DFT results

low kalsilite (AlKSiO4) ((0001) plane strained biaxially by +1%) was studied in GGA-PBEsol (remark: without LO-TO splitting), where its top zone-centre optical mode equals 1102 cm⁻¹. ZnMgO2 [P-3m1] (+1.2% uniaxial strain parallel to [11-20]) was studied in LDA, where its calculated smallest direct gap equals 1.788 eV. In the lab, ZnMgO2 (alloy, P63mc) shows a band gap of 4.5 eV (film).